First-principles data

Calculations on Sb8Se3Te [P3m1] (-1.2% biaxial strain in the (0001) plane) with GGA-PBEsol yield a volume of 27.8 Å^3/atom. Calculations on monoclinic lithium metatitanate [C2/c] (under biaxial strain of -0.8% in the (001) plane) with rigid-ion Morse (force field) yield a volume of 8.8 Å^3/atom. With PET-OMAD-S (machine-learned potential), we obtain for InGa3Al2N6 [P3m1] (+2.25% biaxial strain in the (0001) plane) a volume of 12.1 Å^3/atom. Measurements on SrTiO3 (Pm-3m) find a volume of 11.85 Å³/atom (diffraction). Calculations on tetragonal STO [P4mm] with GGA-PBE yield a volume of 12.3 Å^3/atom. Calculations on PbLa3As3S [P-6m2] with MACE-MPA-0 (machine-learned potential) yield a volume of 33.4 Å^3/atom. With GGA-PBE, we obtain for tetragonal HfZr3O8 [P-4m2] (-1% axial strain in the [001] direction) a volume of 11.4 Å^3/atom. Experiment gives Hg (P21/c) a volume of 45.13 Å³/atom (diffraction). With GGA-PBE, we obtain for rhombohedral elemental mercury [R-3m] (remark: doubtful) a volume of 29.5 Å^3/atom. Calculations on orthorhombic Pb2TiSnO6 [Pmm2] with MACE-MPA-0 (machine-learned potential) yield a volume of 13.7 Å^3/atom.